Computed values

DFT-HSE06 predicts that TiRh₇ in No. 225 (-1% (110) biaxial strain) has an average volume per atom of 13.4 Å³ per atom.
In the lab, unstrained La3NbO7 (phase not stated) shows a band gap of 3.9 eV (powder). HISS predicts that La₃NbO₇ in No. 62 (-1.2% (100) biaxial strain) has a calculated electronic band gap of 5.12 eV.
DFT-PBEsol gives Mn₃Al₅ in No. 65 (+1.5% (001) biaxial strain) a calculated electronic band gap of 0.00 eV.
HSE06+D3(BJ) gives C₃₂H₃₀O₈S₂ in No. 2 (under 1.5 GPa) (remark: doubtful: the result may have an error that comes from the set-up or the analysis) an electron effective mass of 3.79 m₀.
PBEsol+DMFT predicts that CoZn₃ in No. 139 has a largest persistent d-electron local moment in the paramagnet of 0.396 μB, a largest unscreened (instantaneous) d-shell local moment of 1.332 μB and a mass enhancement factor of 1.627.
MACE-MPA-0 (machine-learned potential) predicts that Cu3VSe2Te2 in R3m has an average volume per atom of 24.5 Å³ per atom.
DFT-r2SCAN predicts that GdCoGe₃ in No. 107 has a polycrystalline transverse sound velocity of 2.600 km s⁻¹ and a θ_D from the mean sound velocity of 331.6 K.
optB88-vdW predicts that K₂CdSnI₆ in No. 146 has a m_h* (harmonic average over directions) of 0.751 m₀.
DFT-PBEsol predicts that pyrite lithium superoxide has a near-Fermi-level density of states (DOS, window half-width ≈ 0.4 eV) of 1.200 states/eV per atom.
DFT-PBEsol predicts that MgScAl₆ in No. 123 (+1% (001) biaxial strain) (remark: doubtful) has a ΔE vs. the undeformed cell of 1.962 meV/atom.
DFT-PBEsol predicts that MnAl₂Ge in No. 63 has a maximum distance from Al to its first-shell neighbors of 3.030 Å.
DFT-PBEsol predicts that Zn₅Sc₃ in No. 65 has an average volume per atom of 16.9 Å³ per atom.
DFT-r2SCAN predicts that Hf₂Si (dihafnium silicide) in No. 140 (uniaxial strain ε = +1.5% along [100]) has a near-Fermi-level density of states (DOS, window half-width ≈ 0.2 eV) of 0.362 states/eV per atom, a ΔE vs. the undeformed cell of 2.972 meV/atom and an applied uniaxial stress (σ > 0 for tension) of 3.460 GPa.
DFT-r2SCAN gives MgHg₂Zn₂Te₅ in No. 5 an average volume per atom of 32.3 Å³ per atom.
DFT-HSE06 predicts that In₂Ti₂O₇ in No. 12 has a calculated electronic band gap of 4.88 eV.
EAM (force field) predicts that CoPdFe in No. 44 has a bulk modulus B_0 of 172 GPa.
PET-OMat-S (machine-learned potential) gives SnSi2 in I4/mmm an E_form of 0.39 eV/atom.
DFT-HSE06 predicts that Ba₃CaCo₂O₈ in No. 164 (remark: not the ground state) has a calculated electronic band gap of 2.81 eV.
rVV10 predicts that Sc₂Te₂ClBr in No. 8 has an E_form of -1.51 eV/atom.
r²SCAN+D3(BJ) gives ordered GaTe₀.₅Se₀.₅ in No. 186 an average volume per atom of 27.4 Å³ per atom.
MACE-MPA-0 (machine-learned potential) predicts that Ca₃HfRh₈ in No. 156 has a frequency of the lowest Γ-point optical mode (negative values denote imaginary frequencies) of 52.18 1/cm.
DFT-PBEsol predicts that Pt3Ge in P63/mmc has an E_form of -0.14 eV/atom.
Experiment gives Na3Mn2SbO6 (C2/m) a volume of 11.72 Å³/atom (298 K, diffraction). DFT-PBEsol predicts that Na₃Mn₂SbO₆ in No. 12 has an average volume per atom of 11.6 Å³ per atom.
DFT-PBEsol predicts that MnCoGe in No. 107 has a near-Fermi-level density of states (DOS, window half-width ≈ 0.2 eV) of 0.745 states/eV per atom, a mean Fermi speed of 2.767 10⁵ m/s, a spin polarization ratio near the Fermi energy of -12.66 %, an arithmetic mean of the Voigt and Reuss shear moduli of 62.38 GPa, an E_VRH of 167.0 GPa and a C11 of 224.8 GPa.